DFT results

- CaPbGeO4 (Fdd2): r2SCAN (remark: doubtful: the cell and its end members may not have kept one structure) energy of mixing ΔE<sub>mix</sub> (reference states: Ca<sub>2</sub>GeO<sub>4</sub> and Pb<sub>2</sub>GeO<sub>4</sub>, both in space group Fddd) -3.356 meV atom⁻¹
- orthorhombic GdCrO<sub>3</sub>, chlorine at the oxygen position (4-fold site), 1 of 24 replaced: r2SCAN (remark: not the ground state) calculated maximum gap around the Fermi energy 1.541 eV, calculated gap between the highest occupied and lowest unoccupied levels 0.000 eV; vs experiment: GdCrO3 (Pnma): optical gap 3.21 eV (from a Tauc plot for a direct gap, at an unstated temperature, by diffuse reflectance, on a powder)
- Fe<sub>3</sub>Co (No. 129), (100) surface plane, d<sub>slab</sub> = 4.2 Å: PBEsol specific surface energy 3.04 J/m2
- SrMnF<sub>5</sub> (No. 15): WC (remark: not the ground state) maximum spin magnetic moment on a single atom 3.641 μ_B